Simulation summary

Mg36TcIr17 (P4/mmm) by GGA-PBEsol → net spin moment 0.0 Bohr magnetons per atom
MgCr2F12 (P-1) by r2SCAN+rVV10 (remark: the magnetic order is undecided) → maximum local magnetic moment 0.82 μ_B, saturation magnetization 0.13 T, energy by which FM order is favored over the best competing order 0.0 meV per magnetic atom
LTO La2NiO4 by HSE → calculated bandgap energy 3.6 eV; vs measured: optical gap 4.0 eV (for charge-transfer excitations, at an unstated temperature)
(0001)-oriented Hf4PdC3 surface (P6_3/mmc) by r²SCAN → surface energy σ 1.7 J/m²
MgP4 (P2_1/c) by r²SCAN → B0 64 GPa
(11-20)-oriented LiCeZnAs2 surface (P3m1) by r2SCAN+rVV10 → surface energy σ 1.0 J/m²
(110)-oriented Fe5Pt3 surface (Cmmm) by r²SCAN → surface energy σ 2.1 J/m²
Mg7RuBe8Si16P32 (P1) by HSEsol → volume per atom 18 Å³ per atom
K3In2Te4 (P-1) by r²SCAN → B0 9 GPa
V2Ga5 (P4/mbm) by r2SCAN+rVV10 → maximum local magnetic moment 1.70 μ_B, saturation magnetization 0.00 T, absolute DOS spin polarization at EF 0.00 %, energy by which FM order is favored over the best competing order -113.2 meV per magnetic atom
monoclinic LiYO2 by r²SCAN → E_form -3.2 eV per atom
CaVO2 (R-3m) by r²SCAN → maximum local magnetic moment 2.12 μ_B, saturation magnetization 0.00 T, energy by which FM order is favored over the best competing order -176 meV per magnetic atom
Na2HfSe3 (C2/m) by r2SCAN with spin-orbit coupling → r2SCAN valence-band split-off energy 0.472 eV, VB-edge spin splitting Δv from r2SCAN 0.000 meV, linear-in-k spin-splitting parameter of the valence band edge from r²SCAN 0.00 eV Å, proportion of Rashba-type spin texture at the VB edge calculated with r²SCAN 0.00 %, spin splitting at the bottom of the conduction band with the r2SCAN meta-GGA 0.000 meV
(100)-oriented Sn5Se7 surface (C2/m) by r2SCAN+rVV10 → surface energy σ 0.3 J/m²
ZrTa2B6 (P6/mmm) by r²SCAN → shear modulus of elasticity 221 GPa, elastic modulus 529 GPa
(001)-oriented TiBiH surface (P4/nmm) by rev-vdW-DF2 → vacuum work function 4.3 eV